PET-OMat-S (machine-learned potential) predicts that Zr4MnPdP2 (Pm) has an atomic volume of 17.7 Å³ per atom.

HSE06 hybrid DFT predicts that rhombohedral MgHg₃S₄ (magnesium mercury sulfide) (R3m, #160) has an atomic volume of 25.2 Å³ per atom.

GFN1-xTB (tight binding) gives pyrite-type SiN₂ an atomic volume of 7.7 Å³ per atom.

DFT (PBEsol) predicts that monoclinic Bi₃SbO₂S₄ (Cm, #8) (under 1.5 GPa pressure) has an atomic volume of 21.1 Å³ per atom.

PET-OMat-S (machine-learned potential) predicts that trigonal Sc₉Al₃O₂ (scandium aluminum oxide) (P3̄m1, #164) has an atomic volume of 18.4 Å³ per atom.

rVV10 predicts that monoclinic C₂₀H₁₈ (C2, #5) has an atomic volume of 8.7 Å³ per atom. Experiment gives it a volume of 9.16 Å³/atom (130 K, diffraction).

MACE-MPA-0 (machine-learned potential) gives monoclinic Ta-Nb-Fe-Ir compound Ta₂Nb₄FeIr (Pm, #6) an atomic volume of 16.9 Å³ per atom.

GFN1-xTB (tight binding) gives 1T-niobium disulfide (under 0.5 GPa pressure) an atomic volume of 15.2 Å³ per atom.